DFT results

monoclinic CuF$_{2}$ (P2$_{1}$/c)
functional: DFT (LDA)
remark: not the ground state
largest single-site spin moment (m$_{max}$): 0.684 μB
expt.: ordered moment = 0.75 μB (for Cu, at 1.9 K, by neutron diffraction, on a powder)